{"formula": "Pb2CdSnSe4", "sg": "R3m", "case": "+0.8% [0001] uniaxial strain", "xc": "r2SCAN", "remark": "without LO-TO splitting", "highest-frequency Γ mode without LO–TO splitting [cm^-1]": 160}
{"formula": "Cs3NbO4", "sg": "Imm2", "xc": "PBEsol", "conduction-band effective mass [mₑ]": 0.53}
{"formula": "magnesium silicide", "sg": "Fm-3m", "case": "+2% [111] uniaxial strain", "xc": "vdW-DF3-opt2", "strain-induced change in total energy [meV/atom]": 2.683, "axial stress under uniaxial loading (tensile positive) [GPa]": 2.022}
{"formula": "Zr4Ta4AgAu3", "sg": "I4mm", "xc": "r²SCAN+D3(BJ)-ATM", "cell volume per atom [Å3/atom]": 19}
{"formula": "SiGe", "sg": "P6_3mc", "measured": "Si0.5Ge0.5 (diamond-type random alloy, Fd-3m): highest zone-centre phonon 490 cm⁻¹ (film, 300 K, Raman scattering)", "xc": "r2SCAN", "remark": "without LO-TO splitting", "highest-frequency Γ mode without LO–TO splitting [cm^-1]": 415}
{"formula": "Nb2MoAu", "sg": "Fm-3m", "xc": "PBEsol", "cell volume per atom [Å3/atom]": 17}
{"formula": "ScTiCu4In2", "sg": "P4/mmm", "xc": "SCAN", "calculated Eg [eV]": 0.0}
{"formula": "SrMnIrAs2", "sg": "F222", "xc": "r2SCAN", "cell volume per atom [Å3/atom]": 20}
{"formula": "Pb2HgZnTe4", "sg": "Pmm2", "xc": "r2SCAN", "remark": "without LO-TO splitting", "highest-frequency Γ mode without LO–TO splitting [cm^-1]": 150}
{"formula": "La3Au3BiSbPH3", "sg": "R3", "xc": "HSE06", "mass per unit volume [g/cm³]": 9.398, "average nearest-neighbour interatomic distance [Å]": 2.198, "lattice constant a [Å]": 7.767, "c lattice constant [Å]": 13.92, "average distance from Bi to its 3 nearest neighbors [Å]": 2.924, "average distance from P to its 3 nearest neighbors [Å]": 2.438}
{"formula": "VMo3Cu4Al4", "sg": "I4mm", "case": "at 4 GPa", "xc": "MACE-MPA-0 (machine-learned potential)", "cell volume per atom [Å3/atom]": 14}
{"formula": "TiTa2C2", "sg": "Immm", "xc": "HSEsol", "calculated Eg [eV]": 0.0}
{"formula": "CdHg3Te4", "sg": "R3m", "case": "pressurized to 2 GPa", "xc": "LDA", "calculated Eg [eV]": 0.0}
{"formula": "Ti3TaC2", "sg": "R-3m", "xc": "MACE-MPA-0 (machine-learned potential)", "E_form [eV per atom]": -0.7}
{"formula": "BaSiN2", "sg": "I-42d", "case": "+0.8% (110) biaxial strain", "xc": "r2SCAN", "ε(0)": 26}
{"formula": "Ra2ScBiO6", "sg": "Fm-3m", "xc": "r2SCAN", "cell volume per atom [Å3/atom]": 15}
{"formula": "magnesium aluminate spinel", "sg": "Fd-3m", "case": "+1% [110] uniaxial strain", "measured": "unstrained MgAl2O4 (Fd-3m): static permittivity 8.75 (microwave dielectric measurement)", "xc": "PBEsol", "ε(0)": 8}
{"formula": "NaAgF6", "sg": "R-3", "case": "+1% [1-100] uniaxial strain", "xc": "M05-2X", "calculated Eg (direct) [eV]": 7.283}
{"formula": "FePd", "sg": "I41/amd", "case": "-0.5% biaxial strain in the (001) plane", "xc": "PET-OMat-S (machine-learned potential)", "lowest zone-centre optic mode frequency (negative when imaginary) [cm^-1]": 151.1}
{"formula": "Ca4CdCuO6", "sg": "C2/m", "xc": "AM05+U", "remark": "doubtful", "directional harmonic mean hole mass ⟨1/mh*⟩⁻¹ [mₑ]": 1.668}
{"formula": "Sc2Si3", "sg": "Imm2", "xc": "r²SCAN-L", "E_form [eV per atom]": -0.5}
{"formula": "In4SSe", "sg": "C2/m", "case": "+1% (001) biaxial strain", "xc": "r2SCAN", "cell volume per atom [Å3/atom]": 27}
{"formula": "Cd3Mn3Se4Te2", "sg": "P3m1", "xc": "MACE-MPA-0 (machine-learned potential)", "remark": "not the ground state; without LO-TO splitting", "highest-frequency Γ mode without LO–TO splitting [cm^-1]": 217}
{"formula": "YSc2GaN4", "sg": "R3m", "xc": "r2SCAN", "conduction-band effective mass [mₑ]": 0.35}
{"formula": "V2WGe2Si4", "sg": "C222", "xc": "LDA", "electronic density of states near the Fermi level (within about 0.2 eV) [states/eV per atom]": 0.448}
{"formula": "Ga2SSe2", "sg": "Imm2", "xc": "r2SCAN", "cell volume per atom [Å3/atom]": 24}
{"formula": "yttrium fluorosulfide", "sg": "P-6m2", "xc": "HSE06", "calculated Eg [eV]": 2.8}
{"formula": "TiS2", "sg": "P63mc", "case": "+2.4% biaxial strain in the (0001) plane", "measured": "unstrained TiS2 (C2/m): volume 39.12 Å³/atom (diffraction)", "xc": "rVV10", "cell volume per atom [Å3/atom]": 21}
{"formula": "LiTe2S", "sg": "Cm", "xc": "r²SCAN+SOC", "cell volume per atom [Å3/atom]": 27}
{"formula": "hexagonal iron germanide", "case": "-2.4% [1-100] uniaxial strain", "measured": "unstrained FeGe (hexagonal kagome (CoSn type), P6/mmm): band gap 0 eV (metallic, no gap)", "xc": "HSE06", "calculated Eg [eV]": 0.0}
{"formula": "SrSnSb2O8", "sg": "C2/m", "xc": "WC", "calculated Eg [eV]": 1.7}
{"formula": "CaSr3S4", "sg": "P4/mmm", "xc": "r2SCAN", "lowest zone-centre optic mode frequency (negative when imaginary) [cm^-1]": 65.25}